First-principles data

| Compound | Space group | System | expt. | Functional | Remark | ΔH_f [eV/atom] |
|---|---|---|---|---|---|---|
| Li2ZnSnS4 | #121 | - | - | SCAN | doubtful: it includes the strain energy of another functional's geometry | -1.03 |
| Ni3Pd | #225 | - | - | PBE | - | 0.13 |
| PdS2 | #164 | - | PdS2 (Pbca): formation enthalpy -81 kJ/mol (298 K, thermochemical tables) | optB86b-vdW | doubtful: it includes the strain energy of another functional's geometry | -0.35 |
| TlGaBi2 | P4/mmm | - | - | SevenNet-0 (machine-learned potential) | - | 0.06 |
| IrNi3Si4 | R3 | - | - | PBE | - | -0.46 |
| ZnSnS2 | - | two-dimensional crystal | - | LDA | - | -0.48 |
| C54 TiGe2 | - | - | - | MACE-MPA-0 (machine-learned potential) | - | -0.43 |
| Li2Si2O5 | #37 | - | formation enthalpy -2560 kJ/mol (powder, 298.15 K, hydrofluoric acid solution calorimetry) | PBE | - | -2.65 |
| Cd2SnGeAs4 | #82 | - | - | PBEsol | - | -0.07 |
| SrF2 | #62 | - | SrF2 (cubic, Fm-3m): formation enthalpy -1217.1 kJ/mol (298 K) | LDA | doubtful: it includes the strain energy of another functional's geometry | -4.31 |
| Sc2TaNbO8 | #82 | - | - | MACE-MPA-0+D3(BJ) (machine-learned potential) | - | -3.27 |
| RuSi | P-6m2 | - | RuSi (phase not stated): formation enthalpy -67 kJ/mol (298 K) | rSCAN | - | -0.45 |
| ordered Sn0.2Ge0.8Se | #8 | - | - | AM05 | doubtful: it includes the strain energy of another functional's geometry | -0.25 |
| InPS4 | I-4 | - | - | PBE | - | -0.38 |
| ScAuAl | #216 | - | - | PBE | - | -0.60 |
| cubic perovskite SrZrO3 | - | - | SrZrO3 (Pnma): formation enthalpy -1767.3 kJ/mol (298 K) | WC | doubtful: it includes the strain energy of another functional's geometry | -3.30 |